Computed values

Crystal & Symmetry & Case & Theory & Remark & Result & lab value \\
\hline
Ca2AsH & P-6m2 & at 6 GPa & LAK & - & average volume per atom 25.6 A^3/atom & - \\
Al4SSe3 & P3m1, #156 & -0.5% strain applied along the [11-20] axis & PBE+D3(BJ) & without LO-TO splitting & highest phonon wavenumber at q = 0 (without LO–TO splitting) 472 cm^-1 & - \\
anatase-type zirconium(IV) oxide & - & - & DFT-PBEsol & without LO-TO splitting & highest phonon wavenumber at q = 0 (without LO–TO splitting) 614 cm^-1 & ZrO2 (monoclinic, P21/c): highest zone-centre phonon 753 cm⁻¹ (powder, Raman spectroscopy) \\
BN2Sc & P3m1, #156 & - & DFT-PBEsol & - & enthalpy of formation -0.83 eV per atom & - \\
TiP-type zirconium monoarsenide & - & - & DFT-PBEsol & - & N(E) within ~0.2 eV of EF 0.302 states/eV per atom; isotropic shear modulus μ (Hill approximation) 70.25 GPa; Young's modulus (Voigt–Reuss–Hill average) 178.5 GPa; elastic tensor component C11 185.3 GPa; elastic tensor component C12 91.34 GPa; elastic tensor component C13 100.9 GPa & - \\
WReTe4 & P-6m2 & at 1 GPa & rVV10 & - & spin polarization P close to the Fermi level 33.94 %; largest on-site spin moment 0.550 μB & - \\
SnGeTe2 & P4/mmm & +1% biaxial strain in the (001) plane & DFT-r2SCAN & - & average volume per atom 30.1 A^3/atom & - \\
OSe3W2 & - & 2D form & DFT-PBEsol & without LO-TO splitting & highest phonon wavenumber at q = 0 (without LO–TO splitting) 547 cm^-1 & - \\